Calculated properties

Formula, Symmetry, System, Functional, Remark, Result, measured
BaAl2Si2O8, P-3, -, HSE06 hybrid DFT, without LO-TO splitting, highest-frequency Γ mode without LO–TO splitting 1184 1/cm, -
SrOs₂O₆ (strontium osmium oxide), #162, -, SevenNet-l3i5 (machine-learned potential), -, bulk modulus B 82 GPa, -
CuHg₂GaTe₂SeS, #1, -, DFT (PBEsol), -, modulus of rigidity (Hill average) 19.65 GPa; Young's modulus (Voigt–Reuss–Hill average) 52.68 GPa; ω_max(Γ) of the simulation cell 295.8 1/cm; formation energy referenced to the Cm phases of CuHg₂GaTe₃S and CuHg₂GaSe₃S 1.035 meV/atom; Poisson's ratio (Voigt–Reuss–Hill average) 0.340; longitudinal sound speed in the polycrystalline material 3.399 km/s, -
monoclinic ZrO2, P21/c, -2.4% uniaxial strain along [010], DFT (PBEsol), without LO-TO splitting, highest-frequency Γ mode without LO–TO splitting 751 1/cm, "unstrained ZrO2 (monoclinic, P21/c): highest zone-centre phonon 757 cm⁻¹ (highest Raman-active mode, Raman spectroscopy)"
YInOSe₂, #129, -, DFT (PBEsol), -, cell volume per atom 20.7 Å^3/atom, -
Ba3SrO8, Immm, -, MACE-MPA-0+D3(BJ) (machine-learned potential), doubtful: the cell and its end members may not have kept one structure, formation energy referenced to the I4/mmm phases of BaO₂ and SrO₂ 12.74 meV/atom, -
BeCdSn2SbAs3, Cm, -3.6% biaxial strain in the (001) plane, r2SCAN+D3(BJ), -, ΔE vs. the undeformed cell 20.22 meV/atom; mean in-plane stress (negative in compression) -3.607 GPa, -
CaB2C2, Pnnm, -, MACE-MPA-0 (machine-learned potential), -, cell volume per atom 11.1 Å^3/atom, -
Fr2CdH4, I4/mmm, -, PBEsol+SOC, -, calculated smallest direct gap 1.500 eV, -
intermetallic TiCuGa₂, #123, -, r2SCAN+D3(BJ)-ATM, -, cell volume per atom 14.1 Å^3/atom, -
intermetallic W₂Mo₄RuRh, #47, -, PET-OMAD-S (machine-learned potential), -, formation energy from the elements 0.03 eV atom⁻¹, -
AlZn, Cm, -, BEEF-vdW, -, N(E) within ~0.2 eV of EF 0.327 states/eV per atom, -
intermetallic SrNiZnAl₂, #107, -, HISS, -, N(E) within ~0.2 eV of EF 0.437 states/eV per atom, -
intermetallic BaCuSn₃, #107, -, r2SCAN meta-GGA, without LO-TO splitting, highest-frequency Γ mode without LO–TO splitting 166 1/cm, -
CuNbO3, C2/m, +1.5% biaxial strain in the (100) plane, r2SCAN meta-GGA, -, lowest ω_opt(Γ) (< 0 if imaginary) 38.36 1/cm, -
InGa₃Al₃P₇ (indium gallium aluminum phosphide), #160, -, DFT (PBEsol), without LO-TO splitting, highest-frequency Γ mode without LO–TO splitting 464 1/cm, -
MnTe₂ (manganese telluride), #164, -, rVV10, -, lowest ω_opt(Γ) (< 0 if imaginary) 87.02 1/cm, -
intermetallic HfZr₂, #191, -, r2SCAN meta-GGA, -, cell volume per atom 22.6 Å^3/atom, -
HfZr4Zn3, P4/mmm, -, PET-OMat-S (machine-learned potential), -, formation energy from the elements -0.21 eV atom⁻¹, -
Ti₂Pd₂NiCuZn₂, #115, -, PET-OMat-S (machine-learned potential), -, formation energy from the elements -0.40 eV atom⁻¹, -
Ta₂As₃P, #1, -, r2SCAN meta-GGA, -, cell volume per atom 17.5 Å^3/atom, -
intermetallic ZrAl₂, #191, -, DFT (PBEsol), -, ρ 4.548 g/cc; mean nearest-neighbour distance 2.689 Å; lattice constant a 4.395 Å; lattice constant c 3.169 Å; average nearest-neighbor distance at the 3-coordinate Al site 2.538 Å, ZrAl2 (P63/mmc): density 4.561 g/cm³ (X-ray density)
B₇NP₆, #119, -, DD-RSH-CAM, -, calculated smallest direct gap 1.337 eV, -
Ta3MoAs4, C2, -, DFT (PBEsol), -, lowest ω_opt(Γ) (< 0 if imaginary) 104.0 1/cm, -
WMnNiAl, F-43m, -, vdW-DF-C09, -, calculated electronic band gap 0.00 eV, -
SrO₂ (strontium oxide), #63, "-3% uniaxial strain along [100], other dimensions held", r2SCAN+D4, -, low-frequency dielectric constant 6.3, -
hexagonal diamond Si, #194, -, DFT (PBEsol), -, cell volume per atom 20.1 Å^3/atom, "Si (Fd-3m): volume 20.02 Å³/atom (300 K, diffraction)"
ZnSi₃ (zinc silicide), #187, -, r2SCAN meta-GGA, -, cell volume per atom 14.4 Å^3/atom, -
ScPdAs (scandium palladium arsenide), #216, -, DFT-LDA, -, lowest ω_opt(Γ) (< 0 if imaginary) 189.6 1/cm, -
Sc₂ZnO₄ (scandium zinc oxide), #160, -, TM, -, formation energy from the elements -2.89 eV atom⁻¹, -
Be₂SnGeAs₄, #82, +1% biaxial strain in the (001) plane, HSE06 hybrid DFT, without LO-TO splitting, highest-frequency Γ mode without LO–TO splitting 543 1/cm, -
CuF₃ (copper fluoride), #12, "-2.4% biaxial strain in the (001) plane, other dimensions held", PET-OMat-S+D3(BJ) (machine-learned potential), -, lowest ω_opt(Γ) (< 0 if imaginary) 153.4 1/cm, -